Simulation summary

As measured, CsF (Fm-3m) has a shear modulus of 9.61 GPa (NaCl structure, polycrystal, 298 K, Voigt-Reuss-Hill average of single-crystal constants, from single-crystal elastic constants), a Young's modulus of 25.41 GPa (NaCl structure, polycrystal, 298 K, Voigt-Reuss-Hill average of single-crystal constants, from single-crystal elastic constants), a Poisson's ratio of 0.318 (Voigt-Reuss-Hill average of Haussühl's measured elastic constants), a C11 of 50.8 GPa (300 K) and a C12 of 13.8 GPa (NaCl structure). According to rev-vdW-DF2, rock-salt CsF (Fm-3m) has a modulus of elasticity in shear (isotropic) of 10.8 GPa, an orientation-averaged Young's modulus of 28.4 GPa, a Poisson's ratio (polycrystalline average) of 0.315, an elastic stiffness constant C11 of 51.8 GPa, an elastic stiffness constant C12 of 12.4 GPa and an elastic stiffness constant C13 of 12.4 GPa.

Measurements on Be3Al2Si6O18 (P6/mcc) find a shear modulus of 79.2 GPa (beryl, single crystal, 298 K), a Poisson's ratio of 0.309 (beryl, single crystal, 298 K, sample of density 2.698 g/cm3, Hill average from single-crystal elastic constants, ultrasonic pulse), a C11 of 280 GPa (beryl, single crystal, adiabatic), a C12 of 128.9 GPa (hexagonal, single crystal, 298 K) and a C13 of 114.5 GPa (beryl, single crystal, 298 K). At the PBEsol level, Be₃Al₂Si₆O₁₈ beryl shows a modulus of elasticity in shear (isotropic) of 72.3 GPa, an orientation-averaged Young's modulus of 191 GPa, a Poisson's ratio (polycrystalline average) of 0.319, an elastic stiffness constant C11 of 291 GPa, an elastic stiffness constant C12 of 127 GPa and an elastic stiffness constant C13 of 119 GPa.

At the B3LYP level, CeVO₄ (I4₁/amd) shows a modulus of elasticity in shear (isotropic) of 39.8 GPa, an orientation-averaged Young's modulus of 107 GPa, a Poisson's ratio (polycrystalline average) of 0.340, an elastic stiffness constant C11 of 191 GPa, an elastic stiffness constant C12 of 34.1 GPa and an elastic stiffness constant C13 of 74.7 GPa.

At the LDA level, ordered chalcopyrite ZnSnP₂ shows a modulus of elasticity in shear (isotropic) of 43.1 GPa, an orientation-averaged Young's modulus of 109 GPa, a Poisson's ratio (polycrystalline average) of 0.267, an elastic stiffness constant C11 of 116 GPa, an elastic stiffness constant C12 of 59.1 GPa and an elastic stiffness constant C13 of 58.9 GPa.